First-principles data

## orthorhombic Cu2CdGeSe4
HSE06 results
theoretical band gap: 0.94 eV
measured: band gap = 1.2 eV (orthorhombic)

## CoNi2Cu (R3m, No. 160)
HSE06 results
theoretical band gap: 0.00 eV

## K2FeTeO6 (R-3m)
HSE06 results
theoretical band gap: 0.09 eV

## ThOs2Si2 (I4/mmm, No. 139)
HSE06 results
theoretical band gap: 0.00 eV

## Bi2MnTe4 (C2/m)
HSE06 results
theoretical band gap: 1.36 eV
measured: Bi2MnTe4 (R-3m): band gap = 0.17 eV (single crystal, 30 K, infrared interband onset)

## AsO2 (P-1, No. 2)
HSE06 results
theoretical band gap: 4.69 eV

## DyYS2Br2 (Pmm2)
HSE06 results
remark: 4f levels left out
theoretical band gap: 3.80 eV

## Dy2TiO5 (Pnma, No. 62)
HSE06 results
remark: 4f levels left out
theoretical band gap: 5.20 eV